First-principles data

Experimentally, NbCrN (P4/nmm) has a volume of 11.36 Å³/atom (diffraction). With r2SCAN, we obtain for NbCrN (P4/nmm) a cell volume per atom of 11.1 Å³ per atom.
With r2SCAN, we obtain for HfZrNi2Ge2 (Pmn21) a cell volume per atom of 15.3 Å³ per atom.